First-principles data

ordered Na0.5Li0.5BC [P-3m1, no. 164], superlattice with 1/1 periodicity; PBEsol; theoretical band gap E_g: 1.00 eV
NbSeTe, freestanding sheet, bilayer, one layer rotated by 180°, Se at the hollow site; LDA; theoretical band gap E_g: 0.00 eV
ordered KAl0.5In0.5Sb [Cm, no. 8], superlattice with 3/3 periodicity; SG4 (remark: doubtful: the gap is so narrow that the bands may be crossed or inverted); theoretical band gap E_g: 0.14 eV
SnCaSrBaO [Pmm2, no. 25], superlattice with 2/2 periodicity; LDA; theoretical band gap E_g: 0.00 eV
Hf6FeSe2 (hafnium iron selenide) [P-62m, no. 189]; r²SCAN; theoretical band gap E_g: 0.00 eV
Cu2AlInBr8 [C2], 1 + 1 superlattice; GW (G0W0 from r2SCAN); theoretical band gap E_g: 3.26 eV
V-Fe-Ni-Pt compound VFe2NiPt [P2/m, no. 10], superlattice with 1/1 periodicity; r²SCAN (remark: doubtful); theoretical band gap E_g: 0.00 eV
GeS2 [I-42d, no. 122]; HSE06; theoretical band gap E_g: 3.84 eV; vs experiment: GeS2 (phase not stated): band gap 3.4 eV
AuLa2LiO2S2 [P-4m2, no. 115]; DD-RSH-CAM; theoretical band gap E_g: 2.93 eV
Pd-Cu-In-Bi compound PdCuIn2Bi [P3m1, no. 156]; HSE06; theoretical band gap E_g: 0.00 eV
alpha-Ti [P63/mmc]; vdW-DF-C09; theoretical band gap E_g: 0.00 eV; vs experiment: band gap 0 eV (a metal, no gap)
Rb2InGaAs2H2 [P3m1], 1 + 1 superlattice; PBE0; theoretical band gap E_g: 1.68 eV
ordered ZnSe0.25Te0.75 [R3m, no. 160]; HLE17; theoretical band gap E_g: 1.53 eV
NiMoAs2 (nickel molybdenum arsenide) [P6_3/mmc, no. 194]; LDA; theoretical band gap E_g: 0.00 eV
Cu2NiCoLa2Si4 [P4mm, no. 99], superlattice with 1/1 periodicity; LAK; theoretical band gap E_g: 0.00 eV
EuAuAs (europium gold arsenide) [P6_3/mmc, no. 194]; HSE06; theoretical band gap E_g: 0.00 eV; vs experiment: band gap 0 eV (metallic, no gap)
Hf3Zr3FeSe2 [P-62m], 1 + 1 superlattice; r²SCAN; theoretical band gap E_g: 0.00 eV
L12 TiAl3 [Pm-3m]; HSE06; theoretical band gap E_g: 0.00 eV; vs experiment: TiAl3 (phase not stated): band gap 0 eV (metallic, no gap)
ZrTaV2Ge2 (zirconium tantalum vanadium germanide) [P4mm, no. 99]; r²SCAN; theoretical band gap E_g: 0.00 eV
ZrPtSSe3 [Cm]; HSE12s; theoretical band gap E_g: 1.01 eV
TiN (titanium nitride); WC; theoretical band gap E_g: 0.00 eV; vs experiment: band gap 0 eV (rock-salt (B1), a metal, no gap)
Cd2K2TlRbO4 [P4mm, no. 99], superlattice with 1/1 periodicity; vdW-DF-cx; theoretical band gap E_g: 0.77 eV
PbO (lead oxide) [Pmn2_1, no. 31]; LDA; theoretical band gap E_g: 1.63 eV; vs experiment: PbO (tetragonal, P4/nmm): band gap 1.9 eV (indirect)
zincblende Si0.5Ge0.5; rMGGAC; theoretical band gap E_g: 1.10 eV; vs experiment: Si0.5Ge0.5 (alloy, amorphous): optical gap 1.43 eV (film, hydrogenated a-Si,Ge:H, about 50 at.% Ge, magnetron sputtered, Tauc plot)
RbHTe [P2_1/m, no. 11]; HSE06; theoretical band gap E_g: 3.32 eV
In2Cu2PtPdZr2 [Pmmm, no. 47], superlattice with 2/2 periodicity; optPBE-vdW; theoretical band gap E_g: 0.00 eV
Ta2MoWN2 [P4mm], 1 + 1 superlattice; MS2; theoretical band gap E_g: 0.00 eV
AlTlPSb [Pmm2, no. 25]; HSEsol; theoretical band gap E_g: 0.24 eV
HfRuGe [P-6m2]; HSE06; theoretical band gap E_g: 0.00 eV
1T-GeI2; TASK; theoretical band gap E_g: 2.83 eV; vs experiment: band gap 2.59 eV (optical measurement)
WC-type RuB; TPSS; theoretical band gap E_g: 0.00 eV
TaRhCoCd [I-4m2]; PBEsol; theoretical band gap E_g: 0.00 eV